Computed values

monoclinic Ta<sub>7</sub>W (space group C2/m), under +6.75% shear between [010] and [001]; SG4; density of states N(E) averaged over approximately E<sub>F</sub> ± 0.2 eV: 1.153 states/eV per atom
hexagonal WCo<sub>3</sub> (space group P-6m2); PBEsol; density of states N(E) averaged over approximately E<sub>F</sub> ± 0.2 eV: 1.135 states/eV per atom; ⟨v<sub>F</sub>⟩: 2.771 10⁵ m/s; spin polarization near the Fermi level: -21.10 %; highest spin moment of any atom: 1.673 Bohr magnetons
hexagonal PtGe (space group P6<sub>3</sub>/mmc); HSE06; density of states N(E) averaged over approximately E<sub>F</sub> ± 0.2 eV: 0.309 states/eV per atom; ⟨v<sub>F</sub>⟩: 10.99 10⁵ m/s
L12 Fe<sub>3</sub>Ga, -1% uniaxial deformation along [110]; SCAN; density of states N(E) averaged over approximately E<sub>F</sub> ± 0.2 eV: 0.409 states/eV per atom; ⟨v<sub>F</sub>⟩: 3.534 10⁵ m/s; spin polarization near the Fermi level: -51.70 %; highest spin moment of any atom: 2.518 Bohr magnetons [experiment: unstrained Fe3Ga (Fm-3m): ordered moment 1.7 μB (for Fe)]
rhombohedral Fe<sub>4</sub>ZnGa<sub>3</sub> (space group R-3m), -2.4% [1-100] uniaxial strain, lateral dimensions fixed; PBEsol; density of states N(E) averaged over approximately E<sub>F</sub> ± 0.2 eV: 1.160 states/eV per atom; spin polarization near the Fermi level: -74.20 %; highest spin moment of any atom: 1.256 Bohr magnetons; tension-positive uniaxial stress: -8.999 GPa
cubic ReAl (space group Pm-3m), in the MnAl lattice; OFR2; density of states N(E) averaged over approximately E<sub>F</sub> ± 0.2 eV: 0.873 states/eV per atom; ⟨v<sub>F</sub>⟩: 6.610 10⁵ m/s
rhombohedral PdSnBi (space group R-3m); HSE06+D3(BJ); density of states N(E) averaged over approximately E<sub>F</sub> ± 0.2 eV: 0.380 states/eV per atom
tetragonal Ti<sub>2</sub>Ir<sub>2</sub>In (space group P4/mbm); LDA; density of states N(E) averaged over approximately E<sub>F</sub> ± 0.2 eV: 0.690 states/eV per atom
tetragonal MnNiSi<sub>4</sub> (space group P4/mmm); BEEF-vdW; density of states N(E) averaged over approximately E<sub>F</sub> ± 0.2 eV: 0.510 states/eV per atom
trigonal Zr<sub>3</sub>Co<sub>2</sub>NiSi<sub>3</sub> (space group P3m1); PBEsol; density of states N(E) averaged over approximately E<sub>F</sub> ± 0.2 eV: 0.406 states/eV per atom
monoclinic GeMoSe<sub>3</sub>Te (space group Pm), in the SnMoSe<sub>3</sub>Te lattice; r²SCAN+rVV10; density of states N(E) averaged over approximately E<sub>F</sub> ± 0.2 eV: 0.392 states/eV per atom
tetragonal WFe<sub>3</sub>Si<sub>2</sub> (space group P4/mmm), external pressure of 6 GPa; r²SCAN+rVV10; density of states N(E) averaged over approximately E<sub>F</sub> ± 0.2 eV: 0.393 states/eV per atom
tetragonal TiMo<sub>2</sub>SiN<sub>2</sub> (space group P4mm), in the CrMo<sub>2</sub>SiN<sub>2</sub> lattice; LDA; density of states N(E) averaged over approximately E<sub>F</sub> ± 0.2 eV: 0.852 states/eV per atom
trigonal Nb<sub>2</sub>ZrSeTe<sub>5</sub> (space group P3m1); MGGAC; density of states N(E) averaged over approximately E<sub>F</sub> ± 0.2 eV: 0.611 states/eV per atom
cubic ReNiSn (space group F-43m); r2SCAN; density of states N(E) averaged over approximately E<sub>F</sub> ± 0.2 eV: 0.435 states/eV per atom; ⟨v<sub>F</sub>⟩: 4.835 10⁵ m/s; spin polarization near the Fermi level: 20.14 %; Hill shear modulus: 59.58 GPa; VRH Young's modulus: 159.2 GPa; elastic modulus C<sub>11</sub>: 241.7 GPa
tetragonal LaCoPtSi<sub>2</sub> (space group P4/nmm); LDA; density of states N(E) averaged over approximately E<sub>F</sub> ± 0.2 eV: 0.601 states/eV per atom; spin polarization near the Fermi level: 4.21 %; highest spin moment of any atom: 0.469 Bohr magnetons
URhGa5 (space group P4/mmm), +0.8% uniaxial strain along [100]; r²SCAN+SOC; density of states N(E) averaged over approximately E<sub>F</sub> ± 0.2 eV: 0.656 states/eV per atom
W2VSe4Te2 (space group P3m1), -3% biaxial strain in the (0001) plane; PBEsol; density of states N(E) averaged over approximately E<sub>F</sub> ± 0.2 eV: 0.245 states/eV per atom; spin polarization near the Fermi level: -35.32 %; highest spin moment of any atom: 0.889 Bohr magnetons
LaCrC2 (space group Amm2); LDA; density of states N(E) averaged over approximately E<sub>F</sub> ± 0.2 eV: 0.468 states/eV per atom; ⟨v<sub>F</sub>⟩: 1.787 10⁵ m/s; spin polarization near the Fermi level: -14.88 %; highest spin moment of any atom: 1.086 Bohr magnetons; magnetocrystalline anisotropy energy (positive for an easy axis): -0.025 meV atom⁻¹; magnetocrystalline anisotropy constant K (K > 0 for an easy axis): -0.291 MJ/m³
InAlPSb (space group P21/m), +2% biaxial strain in the (001) plane; HSE12s; density of states N(E) averaged over approximately E<sub>F</sub> ± 0.2 eV: 0.248 states/eV per atom; avg. in-plane stress (+ = tension): 1.546 GPa
cubic Sn<sub>3</sub>CdS<sub>4</sub> (space group Pm-3m), -0.8% isotropic strain within the (001) plane; r2SCAN; density of states N(E) averaged over approximately E<sub>F</sub> ± 0.2 eV: 0.131 states/eV per atom; strain energy E<sub>s</sub>: 1.664 meV atom⁻¹; avg. in-plane stress (+ = tension): -1.302 GPa
rhombohedral Ti<sub>3</sub>MoCu<sub>3</sub> (space group R3m), external pressure of 1.5 GPa; PBEsol; density of states N(E) averaged over approximately E<sub>F</sub> ± 0.2 eV: 0.976 states/eV per atom
rhombohedral La<sub>2</sub>PdCuO<sub>6</sub> (space group R-3), +3% isotropic strain within the (0001) plane; mBEEF; density of states N(E) averaged over approximately E<sub>F</sub> ± 0.2 eV: 0.487 states/eV per atom; strain energy E<sub>s</sub>: 17.71 meV atom⁻¹; avg. in-plane stress (+ = tension): 8.011 GPa
GdCu2 (space group Imma), +3% biaxial strain in the (001) plane; PBEsol; density of states N(E) averaged over approximately E<sub>F</sub> ± 0.2 eV: 0.705 states/eV per atom; spin polarization near the Fermi level: -9.07 %; highest spin moment of any atom: 7.015 Bohr magnetons; strain energy E<sub>s</sub>: 9.663 meV atom⁻¹; avg. in-plane stress (+ = tension): 2.955 GPa
MAX-phase Nb<sub>2</sub>GaC, +1.6% uniaxial deformation along [11-20]; MGGAC; density of states N(E) averaged over approximately E<sub>F</sub> ± 0.2 eV: 0.422 states/eV per atom
cubic HgSe<sub>2</sub> (space group Fm-3m); HSE06; density of states N(E) averaged over approximately E<sub>F</sub> ± 0.2 eV: 0.661 states/eV per atom; ⟨v<sub>F</sub>⟩: 7.904 10⁵ m/s
tetragonal LaAu<sub>4</sub>In<sub>2</sub> (space group I4/mmm); HSE06; density of states N(E) averaged over approximately E<sub>F</sub> ± 0.2 eV: 0.273 states/eV per atom
orthorhombic PtIrCu<sub>2</sub>Al<sub>2</sub> (space group Fmm2); r²SCAN+SOC; density of states N(E) averaged over approximately E<sub>F</sub> ± 0.2 eV: 0.468 states/eV per atom
potarite (PdHg) (space group P4/mmm), +3% shear strain between [100] and [001]; LDA (VWN); density of states N(E) averaged over approximately E<sub>F</sub> ± 0.2 eV: 0.275 states/eV per atom; ⟨v<sub>F</sub>⟩: 9.718 10⁵ m/s
tetragonal Pt<sub>4</sub>Ag<sub>3</sub>Sn (space group I4/mmm); r²SCAN+rVV10; density of states N(E) averaged over approximately E<sub>F</sub> ± 0.2 eV: 0.321 states/eV per atom
hexagonal Nb<sub>2</sub>AlN (space group P6<sub>3</sub>/mmc); HSE06; density of states N(E) averaged over approximately E<sub>F</sub> ± 0.2 eV: 0.204 states/eV per atom
tetragonal UCu<sub>2</sub>Si<sub>2</sub> (space group P4/nmm); HSE06; density of states N(E) averaged over approximately E<sub>F</sub> ± 0.2 eV: 0.242 states/eV per atom; spin polarization near the Fermi level: 35.65 %; highest spin moment of any atom: 2.011 Bohr magnetons [experiment: UCu2Si2 (I4/mmm): ordered moment 2 μB (for U, neutron powder diffraction)]